When YAl3O6 in C2/m is calculated with PBE, the calculated widest DOS gap near the Fermi level EF is 4.418 eV and the calculated E_LUMO − E_HOMO is 4.418 eV.
We ran PBE on a neutral Rb vacancy in perovskite-type RbNbO3 in Amm2 (30-atom cell) and found that its calculated widest DOS gap near the Fermi level EF is 2.218 eV and its calculated E_LUMO − E_HOMO is 0.000 eV.
When Sn2GeSiO8 in P2/m is calculated with HSE06@PBE, the calculated widest DOS gap near the Fermi level EF is 3.315 eV and the calculated E_LUMO − E_HOMO is 3.315 eV.
We ran HSE06@PBE on Ga3PO7 in R3m and found that its calculated widest DOS gap near the Fermi level EF is 4.843 eV and its calculated E_LUMO − E_HOMO is 4.843 eV.
When a Ni_Li center in RbLiO in P63/mmc (substitution level 1/8) is calculated with SCAN, the calculated widest DOS gap near the Fermi level EF is 1.119 eV and the calculated E_LUMO − E_HOMO is 0.000 eV.
When a S_Se center (next to 3 Sb) in BiSbSe2Br2 in P21/m (substitution level 1/8) is calculated with vdW-DF, the calculated widest DOS gap near the Fermi level EF is 1.366 eV and the calculated E_LUMO − E_HOMO is 1.366 eV.
We ran PBEsol on a neutral V_As center (next to 2 Al and 2 In) in InGaAlAs3 in Imm2 (supercell of 30 atoms) (remark: doubtful: the moment doesn't fit the electron count, so bands are partly filled on this k-mesh) and found that its calculated widest DOS gap near the Fermi level EF is 0.559 eV and its calculated E_LUMO − E_HOMO is 0.000 eV.
When perovskite KMgF3 in Pm-3m is calculated with HSE06@PBE, the calculated widest DOS gap near the Fermi level EF is 9.557 eV and the calculated E_LUMO − E_HOMO is 9.557 eV.
We ran PBE on BaGeF6 in R-3m (+1.6% biaxial strain in the (0001) plane) and found that its calculated widest DOS gap near the Fermi level EF is 5.512 eV and its calculated E_LUMO − E_HOMO is 5.512 eV.
We ran HSE06@PBE on Ga2S2Te in I41md and found that its calculated widest DOS gap near the Fermi level EF is 2.862 eV and its calculated E_LUMO − E_HOMO is 2.862 eV.
In the lab, undoped Se (hexagonal, P3121) shows a band gap of 1.74 eV (300 K, direct). When a neutral V_Se center in Se in P3121 (supercell of 27 atoms) is calculated with PBEsol0, the calculated widest DOS gap near the Fermi level EF is 0.567 eV and the calculated E_LUMO − E_HOMO is 0.000 eV.
When Cl substituting for O (next to 1 Hf and 1 Ti) in Pb2HfTiO6 in Pmm2 (8.33% Cl) is calculated with HSE06, the calculated widest DOS gap near the Fermi level EF is 1.793 eV, the calculated E_LUMO − E_HOMO is 1.459 eV, the M_tot per cell is 1 Bohr magnetons and the max. atomic spin moment ms is 0.851 Bohr magnetons.
We ran PW91 on As substituting for S in Al2CS in R3m (25% As) and found that its calculated widest DOS gap near the Fermi level EF is 0.979 eV and its calculated E_LUMO − E_HOMO is 0.000 eV.
When undoped GaP0.5As0.5 (alloy, F-43m) is measured, the band gap is 2.05 eV. When a neutral V_P center (site 1 of 2) in Ga2PAs in Cm (supercell of 32 atoms) is calculated with PBEsol+D3(BJ), the calculated widest DOS gap near the Fermi level EF is 0.528 eV and the calculated E_LUMO − E_HOMO is 0.000 eV.
When Li2MgSi in P-43m is calculated with r2SCAN, the calculated widest DOS gap near the Fermi level EF is 0.438 eV and the calculated E_LUMO − E_HOMO is 0.438 eV.
When a neutral V_Al center in Al4P2AsSb in P-42m (supercell of 32 atoms) is calculated with LAK, the calculated widest DOS gap near the Fermi level EF is 0.833 eV and the calculated E_LUMO − E_HOMO is 0.000 eV.
In the lab, HfTiO4 (orthorhombic, Pbcn) shows an optical gap of 3.42 eV (film, annealed, indirect allowed transition, XPS Hf:Ti 0.38:0.62, optical absorption). We ran PBEsol on a neutral Cu interstitial in HfTiO4 in Pmc21 (24-atom cell) (remark: doubtful: the moment doesn't fit the electron count, so bands are partly filled on this k-mesh) and found that its calculated widest DOS gap near the Fermi level EF is 1.169 eV and its calculated E_LUMO − E_HOMO is 0.000 eV.
In experiments on undoped Cu3TaS4 (P-43m), the band gap is 2.83 eV (powder, optical spectroscopy). When a Br_S center in sulvanite-type Cu3TaS4 (substitution level 1/16) is calculated with PBEsol, the calculated widest DOS gap near the Fermi level EF is 1.580 eV and the calculated E_LUMO − E_HOMO is 0.000 eV.
When a Ge_B center (site 2 of 3) in GaAl2B3N6 in P3m1 (substitution level 1/12) is calculated with HSE03 (remark: doubtful: the moment doesn't fit the electron count, so bands are partly filled on this k-mesh), the calculated widest DOS gap near the Fermi level EF is 1.792 eV, the calculated E_LUMO − E_HOMO is 0.000 eV, the M_tot per cell is 0.778 Bohr magnetons and the max. atomic spin moment ms is 0.121 Bohr magnetons.
When LaBi2FeO6 in R3 is calculated with HSE06, the calculated widest DOS gap near the Fermi level EF is 3.196 eV, the calculated E_LUMO − E_HOMO is 3.196 eV and the max. atomic spin moment ms is 4.191 Bohr magnetons.
When a Sb_S center in a sheet of HfS2 (4.17% Sb doping) is calculated with HSE06 (remark: doubtful: the k-mesh, or the interpolation on it, may be too coarse), the calculated widest DOS gap near the Fermi level EF is 0.488 eV and the calculated E_LUMO − E_HOMO is 0.488 eV.
We ran r2SCAN on TaVO5 in Pnma and found that its calculated widest DOS gap near the Fermi level EF is 2.505 eV and its calculated E_LUMO − E_HOMO is 2.505 eV.
Experimentally, SrZn2P2 (P-3m1) has a band gap of 1.7 eV (powder, diffuse reflectance). When SrZn2P2 in P-3m1 is calculated with PBEsol, the calculated widest DOS gap near the Fermi level EF is 0.716 eV and the calculated E_LUMO − E_HOMO is 0.716 eV.
We ran HSE06@PBE on a neutral V_Se center (site 1 of 3) in Ga4Se3S in P3m1 (supercell of 32 atoms) and found that its calculated widest DOS gap near the Fermi level EF is 0.809 eV and its calculated E_LUMO − E_HOMO is 0.809 eV.